First-principles data

formula	symmetry	case	functional	remark	result	observed
tetragonal Fe1 La1 Sn3	No. 107	-	PBEsol+DMFT	-	largest long-lived d-shell local moment in the paramagnetic state 0.379 μB; maximum short-time (τ = 0) d-shell moment 1.757 μB; QP mass enhancement 1.358	-
hexagonal Ge3 Nb2 Zr3	No. 193	neutral antisite Zr on the Nb sublattice (Zr_Nb), relative to the pure elements, supercell of 32 atoms	PET-MAD-S 1.6 (machine-learned potential)	-	defect formation energy -0.16 eV	-
triclinic As1 In1 Pd3	No. 1	substitutional Hg impurity at the In site (Hg_In) (site 1 of 2), on 1 of 6 sublattice sites	SOGGA	-	electronic density of states near the Fermi level (within about 0.4 eV) 0.396 states/eV per atom	-
orthorhombic Au5 Ca8 Pd1 Zn2	No. 42	-	HSE06	doubtful: it includes the strain energy of another functional's geometry	E_f -0.63 eV per atom	-
Ba2Y2Ge2O	I4/mmm	(100) surface, 11.6 Å film	r²SCAN	-	surface energy per unit area 1.06 J m-2	-
tetragonal Bi2 Mg1 O6	No. 136	substitutional P impurity at the O site (P_O) (site 2 of 2), on 1 of 24 sublattice sites	r²SCAN+rVV10	doubtful	net spin magnetisation per cell 1 μB; largest on-site spin moment 0.112 μB	-
Mg2Al2S2Se3	P-3m1	sheet, 1 layer	r²SCAN+D3(BJ)	-	E_f -1.33 eV per atom	-
rhombohedral Ni4 Sc3 Y1	No. 166	-	HSE06	-	electronic density of states near the Fermi level (within about 0.2 eV) 0.496 states/eV per atom	-
trigonal Cd2 Mg3 S6 Zn1	No. 156	neutral H interstitial defect (H_i), relative to the pure elements, supercell of 48 atoms	r²SCAN+D4	doubtful: it includes the strain energy of another functional's geometry	defect formation energy 2.36 eV	-
rhombohedral Al2 C5 Si2 Zr2	No. 166	substitutional Ga impurity at the Al site (Ga_Al), Ga doping level: 12.5%	r²SCAN+SOC	doubtful: differences from other cells or methods may come from unequal k-meshes, smearings or other settings	electronic density of states near the Fermi level (within about 0.4 eV) 0.130 states/eV per atom	-
orthorhombic Ca1 N6	No. 70	substitutional Se impurity at the N site (Se_N) (2-fold site), on 1 of 36 sublattice sites	HSE06	-	calculated widest band gap in the vicinity of the Fermi level 1.974 eV; calculated energy of the lowest unoccupied state relative to the highest occupied state 1.974 eV; net spin magnetisation per cell 1 μB; largest on-site spin moment 0.325 μB	-
tetragonal Ni1 Rh4(110)	No. 87	12.5 Å slab	HSEsol	-	calculated band-gap energy 0.00 eV	-
orthorhombic Mo1 N3 Y1	No. 40	neutral interstitial Y (Y_i), 30-atom supercell	r²SCAN+rVV10	-	calculated widest band gap in the vicinity of the Fermi level 0.949 eV; calculated energy of the lowest unoccupied state relative to the highest occupied state 0.000 eV	-
monoclinic Ga2 In2 N5 Sc1	No. 8	-	LDA	-	E_f -0.76 eV per atom	-
monoclinic cadmium pyroniobate	No. 12	-	SevenNet-0 (machine-learned potential)	-	atomic volume 16.3 Å³/atom	Cd2Nb2O7 (Fd-3m): volume = 12.67 Å³/atom (diffraction)
cubic Ca1 Se4 Sr3	No. 221	-	r²SCAN	-	atomic volume 29.8 Å³/atom	-
As1 Pt1 Sr1	-	slab cut parallel to the (11-20) plane, roughly 11 angstroms thick, using the ordered phase's crystallographic axes	HISS+SOC	-	E_vac − EF 3.96 eV	-
Al1 Ca1 Cu2	-	slab cut parallel to the (11-20) plane, approximately 10 Å thick, with Ga on the outermost Al sites	r²SCAN	-	E_vac − EF 3.80 eV	-
hexagonal Hf1 N2 Zr1(11-20)	No. 187	9.4 Å slab	r²SCAN	-	mean nearest-neighbour (NN) spacing 2.170 Å; distance between the top and bottom atomic planes of the slab 7.919 Å; minimum interatomic distance 2.062 Å	-
trigonal Cs1 Sb2 Tl1 Zn2(11-20)	No. 164	11.3 Å slab	HSE06	-	mean nearest-neighbour (NN) spacing 2.901 Å; distance between the top and bottom atomic planes of the slab 10.37 Å; minimum interatomic distance 2.498 Å	-
Ca4Co8Ga11Ge	Imm2	-	HSE06	-	electronic density of states near the Fermi level (within about 0.4 eV) 0.383 states/eV per atom	-
cubic Co1 Ge1 Mn2	No. 216	-	BEEF-vdW	-	electronic density of states near the Fermi level (within about 0.4 eV) 1.244 states/eV per atom; spin polarization ratio near the Fermi energy -31.25 %; largest on-site spin moment 2.897 μB	-
fergusonite yttrium niobate	No. 15	substitutional Co impurity at the Nb site (Co_Nb), on 1 of 4 sublattice sites	r²SCAN	-	unit cell dimension a 7.300 Å; unit-cell edge length b 11.01 Å; c 5.160 Å; mean dopant-site bond length (CN = 4) 1.744 Å; ΔV_atom/V_atom 0.043 %	-
rhombohedral Cr1 Fr1 Se2(11-20)	No. 160	7.7 Å slab	PBEsol	-	E_vac − EF 2.15 eV	-